Experimentally, AlN (P63mc) has a band gap of 6.23 eV (300 K). With B3LYP, we obtain for wurtzite AlN (P63mc) a calculated band gap of 6.01 eV.
With PBEsol, we obtain for B3 aluminium phosphide a direction-averaged hole mass mh (harmonic mean) of 0.342 m₀.
Measurements on Sn (β-Sn, I41/amd) find a highest zone-centre phonon of 126.6 cm⁻¹ (Γ5 mode, zero-pressure value of fit to pressure data, Raman spectroscopy). Calculations on beta-tin (I41/amd, #141) (biaxial ε∥ = +1%, (001) plane) with PET-MAD-S 1.6 (machine-learned potential) (remark: without LO-TO splitting) yield a highest optical phonon frequency at Γ of 109 cm^-1.
Calculations on SnZnCSe (I212121, #24) (uniaxial strain ε = +1.5% along [010]) with HSE06 yield a calculated band gap of 0.59 eV.
With rigid-ion Morse (force field), we obtain for Al3CrO6 (R3, #146) (1.5 GPa) a volume per atom of 8.6 A^3/atom.
With LDA, we obtain for CoNi2Cu3Sn2 (Pm) (+3% uniaxial strain along [100], other dimensions held) a DOS near EF (about ±0.2 eV) of 0.616 states/eV per atom, an E_strained − E_unstrained of 7.324 meV per atom and a longitudinal stress in uniaxial tension (+) or compression (−) of 5.747 GPa.
Calculations on calcite-type FeBO3 (R-3c) with BLYP (remark: doubtful: it includes the strain energy of another functional's geometry) yield a ΔEf of -1.90 eV/atom.
When SrTiO3 (Pm-3m) is measured, the smallest direct gap is 3.75 eV (perovskite, ellipsometry). With PBE0, we obtain for cubic STO a calculated min. direct gap of 4.349 eV.
With PBEsol, we obtain for InNaB2C2 (P-3m1, #164) a volume per atom of 10.8 A^3/atom.
Measurements on MgSiO3 (R-3) find a = 4.722, c = 13.56 Å (ilmenite, hexagonal setting, powder X-ray diffraction) and a density of 3.81 g/cm³ (ilmenite, from X-ray cell). Calculations on akimotoite (magnesium metasilicate) (R-3, #148) with PBEsol yield a length of lattice vector a of 4.763 Å, a cell parameter along the c axis of 13.61 Å, a density ρ of 3.741 g/cm³ and a mean distance to the closest neighbouring atom of 1.824 Å.
Calculations on PbZrSr2O6 (Amm2, #38) (at the lattice parameters of Sr2ZrTiO6) with PBE0 yield a calculated min. direct gap of 4.687 eV.
With PBEsol+D3(BJ), we obtain for alpha-quartz silicon dioxide (biaxial ε∥ = -1.5%, (0001) plane) an E_strained − E_unstrained of 1.871 meV per atom and a half-trace of the in-plane stress tensor (compression negative) of -1.368 GPa.